DFT results

With DFT-r2SCAN, we obtain for W2TiRuO8 [Pm, No. 6] (+1.5% isotropic strain within the (001) plane) a DOS within ~0.4 eV of E_F of 0.383 states/eV per atom.

Calculations on PbZnTe2 [P-6m2, No. 187] with DFT-HSE06 yield a calculated minimum direct energy gap of 0.979 eV.

Calculations on B2 titanium monoaluminide [Pm-3m, No. 221] with DFT-PBE yield a volume of 16.2 Å3/atom.

With PW91, we obtain for Mn6ZnGeC2 [P4/mmm] (remark: doubtful: it includes the strain energy of another functional's geometry) a ΔH_f of -0.07 eV/atom.

Calculations on Cd4Zn3S7 [Imm2] with DFT-PBE yield a volume of 23.4 Å3/atom.

Calculations on CaFeCO4 [Cccm] with PBE+U yield a volume of 15.2 Å3/atom.

With DFT-PBEsol, we obtain for InGa2Al3As6 [Cm, No. 8] (-0.5% isotropic strain within the (001) plane) a volume of 23.6 Å3/atom.

With revTPSS, we obtain for germanium monoselenide [F-43m, No. 216] (remark: doubtful: it includes the strain energy of another functional's geometry) a total energy with respect to the NaCl-type structure of 335.5 meV atom⁻¹.

Calculations on CrFeNi2P2 [P-62m, No. 189] with DFT-PBEsol (remark: doubtful: it includes the strain energy of another functional's geometry) yield a ΔH_f of -0.56 eV/atom.

With PBE+U, we obtain for EuAu3AlGe6 [R-3c, No. 167] a max. atomic spin moment m_s of 6.730 μ_B.

Calculations on ZrMnAu [C2/m, No. 12] (-1% isotropic strain within the (010) plane) with DFT-PBEsol yield a volume of 17.1 Å3/atom.

Measurements on unstrained NiS (B8, P63/mmc) find a = 3.43, c = 5.33 Å (high-temperature modification). Measurements on unstrained NiS (NiAs type, P63/mmc) find a density of 5.5 g/cm³. Calculations on α-NiS [P63/mmc] (+2.4% biaxial strain in the (0001) plane) with DFT-PBE yield an a-axis length of 3.534 Å, a c-axis lattice parameter of 5.087 Å, a D_calc of 5.479 g/cm³, a mean distance to the closest neighbouring atom of 2.404 Å, a shortest S nearest-neighbour distance of 2.404 Å and a longest S bond length in the first coordination shell of 2.404 Å.

Calculations on TaWTe4 [P-6m2] with PET-OMat-S (machine-learned potential) (remark: doubtful: it includes the strain energy of another functional's geometry) yield a ΔH_f of -0.20 eV/atom.

Experimentally, MoN (P63mc) has a volume of 10.01 Å³/atom (diffraction). Calculations on B1-molybdenum mononitride [Fm-3m, No. 225] with DFT-PBE yield a volume of 10.2 Å3/atom.

Calculations on hexaboron monoxide [R-3m, No. 166] (uniaxially strained by +1.6% along [1-100]) with r2SCAN+rVV10 (remark: doubtful) yield an orientationally averaged effective hole mass (harmonic average) of 0.500 m0.

Calculations on LuAgSSe [I4_1md, No. 109] with DFT-PBE yield a calculated band-gap energy of 0.75 eV.

Calculations on a sheet of Sn3GeSSe2Te with PBE+rVV10L (remark: doubtful) yield an IP of 4.51 eV.

With DFT-r2SCAN, we obtain for Si5C3Ge2 [Imm2, No. 44] a DOS within ~0.2 eV of E_F of 0.164 states/eV per atom.

Calculations on ordered Sn0.5Si0.5O2 [Cmmm, No. 65] (under biaxial strain of -3% in the (001) plane, other dimensions fixed) with DFT-r2SCAN yield a total (electronic + ionic) dielectric constant of 11.5.

Calculations on HfW3C2 [P6_3/mmc, No. 194] (-1% isotropic strain within the (0001) plane) with vdW-DF-cx yield a volume of 13.2 Å3/atom.

With DFT-PBEsol, we obtain for a two-dimensional crystal of HfVSiGeTe8 a calculated band-gap energy of 0.30 eV.

Calculations on LaFeS3 [R3m, No. 160] (at 4.5 GPa) with MACE-MPA-0 (machine-learned potential) (remark: doubtful: it relaxed to a cell whose proportions differ from the given one's by over 8%) yield a volume of 19.1 Å3/atom.

With DFT-PBE, we obtain for Al4AsPSb2 [Pmm2, No. 25] (Pm configuration, 62% heteroatomic pairs) a calculated band-gap energy of 0.64 eV.

With DFT-PBE, we obtain for Ba4FeNiO8 [Pc] (+2.25% biaxial strain in the (001) plane, other dimensions held) a net magnetic moment μ of 0.43 μB per atom.